DFT results

MS1 gives silicon diselenide (Pa$\bar{3}$) (remark: doubtful: it includes the strain energy of another functional's geometry) a formation energy of 0.13 eV per atom. As measured, SiSe2 (Ibam) has a formation enthalpy of -180 kJ/mol (298 K, thermochemical tables).

PET-OMAD-S (machine-learned potential) predicts that ZrPd$_2$Cd (Fm$\bar{3}$m) has a formation energy of -0.63 eV per atom.

DFT-PBEsol gives MoSi2-type Au$_2$Al (I4/mmm) a formation energy of -0.36 eV per atom. In the lab, Au2Al (phase not stated) shows a formation enthalpy of -25 kcal/mol (298 K).

PET-OMat-S (machine-learned potential) predicts that LaAl$_2$In$_3$Te$_6$ (Cm) has a formation energy of -0.52 eV per atom.

DFT-PBEsol gives KAgTe (P6$_3$/mmc) a formation energy of -0.60 eV per atom.

AM05 predicts that GeSi8C (R3m) (remark: doubtful: it includes the strain energy of another functional's geometry) has a formation energy of 0.21 eV per atom.

rev-vdW-DF2 gives NaHF (C2/m) a formation energy of -1.82 eV per atom.

DFT-PBEsol predicts that ordered Mg$_{0.4}$Hg$_{0.2}$Zn$_{0.4}$Te (R3m) has a formation energy of -0.49 eV per atom.

DFT-HSE06 gives ScCu2Si2 (I4/mmm) (remark: doubtful: it includes the strain energy of another functional's geometry) a formation energy of -0.52 eV per atom.

PET-OMat-S (machine-learned potential) gives Hg$_5$Zn$_2$S$_7$ (I$\bar{4}$m2) a formation energy of -0.31 eV per atom.

DFT (LDA) predicts that Ca2NBr (R-3m) has a formation energy of -2.05 eV per atom.

DFT-HSE06 predicts that AuAlSiSe$_4$ (I$\bar{4}$) has a formation energy of -0.56 eV per atom.